First-principles data

Crystal, Symmetry, System, Method, Remark, Result, experiment
tetragonal Ca3BaSe4, "I4/mmm, no. 139", -, PET-OMAD-S (machine-learned potential), -, modulus of rigidity (Hill average) 28.05 GPa; Young's modulus E in the Hill approximation 70.16 GPa; maximum phonon frequency at Γ (simulation cell) 214.4 cm^-1; ΔE relative to the P4/mmm configuration 5.021 meV per atom; isotropic Poisson ratio (VRH) 0.251; longitudinal wave speed cL in a polycrystal 4.469 km/s, -
D022 Pd3Nb, "I4/mmm, no. 139", at 2 GPa, DFT-r2SCAN, -, dilatation ΔV/V -0.891 %, -
monoclinic Ge5S2SeTe2, "C2/m, no. 12", -, DFT-HSE06, -, computed minimum direct band gap 0.475 eV, -
rhombohedral GaInSSe, "R3m, no. 160", -0.8% isotropic strain within the (0001) plane, HSE06+D3, -, lattice parameter along the a axis 3.770 Å; unit cell dimension c 49.80 Å; density ρ 4.805 g/cm³; average nearest-neighbor distance 2.481 Å; min. Ga–1NN distance 2.387 Å; maximum first-shell bond length around gallium 2.629 Å, -
rhombohedral NbTaNa2O6, "R3, no. 146", -, DFT-r2SCAN, doubtful, harmonic average of the effective mass of holes over crystal directions 3.984 m0, -
La2N, P63mc, -, PET-OMat-S (machine-learned potential), -, E_f -0.91 eV atom⁻¹, -
tetragonal Co3ZrHf2, "P4/mmm, no. 123", -, DFT-PBEsol, -, computed bandgap energy 0.00 eV, -
monoclinic Mg2SiGeP2As2, "C2, no. 5", "C2 ordered phase, 50% dissimilar pairs", DFT-r2SCAN, -, energy per atom referenced to the C2-ordered phase with 67% unlike pairs 0.888 meV per atom, -
tetragonal Li2MgSiS4, "I-42m, no. 121", -, N12, -, E_f -1.07 eV atom⁻¹, -
CeRh3B, Pm-3m, -, DFT-PBEsol, -, V/N 14.6 Å³/atom, volume = 14.56 Å³/atom (diffraction)
orthorhombic Al8P7As, "Fmm2, no. 42", -, SCAN0, -, computed minimum direct band gap 3.103 eV, -
orthorhombic Ga3Sr4Si, "Pmm2, no. 25", -, PET-MAD-S 1.6 (machine-learned potential), -, modulus of rigidity (Hill average) 24.14 GPa; Young's modulus E in the Hill approximation 58.80 GPa; isotropic Poisson ratio (VRH) 0.218; longitudinal wave speed cL in a polycrystal 4.069 km/s; transverse acoustic velocity vT in polycrystalline form 2.444 km/s; Debye temperature ΘD from the average sound velocity 258.5 K, -
monoclinic Cu2Pb2PBi3, "C2, no. 5", -, DFT-PBEsol, -, V/N 29.3 Å³/atom, -
monoclinic Pt2TaSe3Te3, "Cm, no. 8", at 4 GPa, rVV10, -, V/N 23.7 Å³/atom, -
double perovskite CoFeLa2O6, "R-3, no. 148", -, DFT-PBEsol, -, strong-absorption onset (α = 10 μm⁻¹) 0.639 eV; spectral reflectance at 589 nm 23.21 %; index of refraction at 589 nm 2.028; imaginary part of the refractive index at 589 nm 1.181; index of refraction at 193 nm 2.078; imaginary part of the refractive index at 193 nm 1.427, -
orthorhombic Sn2Hg2STe3, "Pmmm, no. 47", -, PET-OMAD-S (machine-learned potential), -, E_f -0.21 eV atom⁻¹, -
rocksalt TiC, "Fm-3m, no. 225", -0.5% [110] uniaxial strain, DFT-PBEsol, -, density of states N(E) averaged over approximately EF ± 0.2 eV 0.149 states/eV per atom; elastic strain energy 0.341 meV per atom; uniaxial stress (tension positive) -2.178 GPa; mean Fermi velocity ⟨vF⟩ 5.579 10⁵ m/s, -
tetragonal Al4Co3Rh, "P4/mmm, no. 123", +1.5% [001] uniaxial strain, SOGGA, -, density of states N(E) averaged over approximately EF ± 0.2 eV 0.516 states/eV per atom; elastic strain energy 1.953 meV per atom; uniaxial stress (tension positive) 3.476 GPa, -
rhombohedral Ni5Ti2, "R-3m, no. 166", -, MACE-MPA-0 (machine-learned potential), -, frequency of the lowest Γ-point optical mode (negative values denote imaginary frequencies) 52.99 cm^-1, -
In3AlSbP2As, Ima2, -2% biaxial strain in the (001) plane, DFT-HSE06, -, lattice parameter along the a axis 8.297 Å; lattice parameter b 8.346 Å; unit cell dimension c 12.25 Å; density ρ 4.932 g/cm³; average nearest-neighbor distance 2.528 Å; min. Al–1NN distance 2.429 Å, -
trigonal MoMgF6, "P-31c, no. 163", "ε_biax = +1.6% in the (0001) plane, all other strains zero", DFT-HSE06, -, net magnetization 0.25 μ_B/atom, -
orthorhombic Ti5Ge, "Cmmm, no. 65", -, MACE-MPA-0 (machine-learned potential), doubtful: it relaxed to a cell whose proportions differ from the given one's by over 8%, V/N 16.3 Å³/atom, -
orthorhombic WHgO4, "Cmcm, no. 63", -, PET-OMAD-S (machine-learned potential), without LO-TO splitting, highest optical phonon frequency at Γ 877 cm^-1, "WHgO4 (C2/c): highest zone-centre phonon = 924 cm⁻¹ (powder, Raman scattering at ambient pressure)"
monoclinic Sc4SbTe3S, "Cm, no. 8", -, DFT-PBEsol, -, density of states N(E) averaged over approximately EF ± 0.2 eV 0.291 states/eV per atom, -